Crystal, Space group, experiment, Functional, Incompressibility [GPa]
Ir4Co6AgRh, #42, -, PET-OMat-S (machine-learned potential), 169
TaPtSi, P21/m, -, r2SCAN, 208
Ti6N, P-31m, -, PET-OMat-S (machine-learned potential), 124
Fr2PoCl4Br2, #139, -, PBEsol, 11
ZnAl2O4, #63, "ZnAl2O4 (spinel, Fd-3m): bulk modulus 204 GPa (powder, 298 K, isothermal, third-order Birch-Murnaghan fit, high-pressure X-ray diffraction)", SevenNet-0+D3(BJ) (machine-learned potential), 209
Mg2Pt3Al, #65, -, SevenNet-0 (machine-learned potential), 144
MnCu3Al4, P4/mmm, -, SevenNet-l3i5 (machine-learned potential), 129
Au8Ag, #139, -, PET-OMat-S (machine-learned potential), 128
TiTa2NbC4, #99, -, PET-OMAD-S (machine-learned potential), 287
Cs2Sr2PAs, #99, -, SevenNet-l3i5+D3(BJ) (machine-learned potential), 17
BaRhPtIn2, P4/nmm, -, PBEsol, 86
pyrite-type ZnO2, -, "ZnO2 (Pa-3): bulk modulus 174 GPa (nanostructure, compression to 36 GPa at room temperature)", MACE-MPA-0 (machine-learned potential), 139
Al4In2PSb5, #39, -, MACE-MPA-0+D3(BJ) (machine-learned potential), 58
YSbS3, #11, -, PET-OMAD-S (machine-learned potential), 62
BaScCuSe3, #11, -, PET-MAD-S 1.6 (machine-learned potential), 48
SrY3Au4Al4, #6, -, MACE-MPA-0 (machine-learned potential), 70
Cd3Mg3Se5Te, #8, -, PET-MAD-S 1.6+D3(BJ) (machine-learned potential), 48
Mg2Cd2Te3Se, #5, -, MACE-MPA-0 (machine-learned potential), 35
HfVO4, Pmmm, -, PBEsol, 224
ScCuOS, #129, -, MACE-MPA-0+D3(BJ) (machine-learned potential), 125
Cu5Pt3Ni6, Cm, -, PET-OMat-S (machine-learned potential), 185
PbCd3SeS3, Cm, -, HSE06, 34
Pd5Te, C2/m, -, PET-OMat-S (machine-learned potential), 133
CaIrFeGe2, #119, -, PET-OMat-S (machine-learned potential), 105
CaHfIrGa, #216, -, HSE06, 134
CsMoTeO6, #149, -, PET-OMat-S (machine-learned potential), 47
YAu5, #216, -, SevenNet-l3i5 (machine-learned potential), 122
CaAlGeO4F, #15, -, r2SCAN, 124
Hf2Ti2P5, #12, -, PET-MAD-S 1.6 (machine-learned potential), 108
Zn2SiGeP4, #82, -, MACE-MPA-0 (machine-learned potential), 84
FeRh3Al2, P4/mmm, -, MACE-MPA-0 (machine-learned potential), 208
Cs3RbLi4Si2O8, #1, -, SevenNet-0+D3(BJ) (machine-learned potential), 44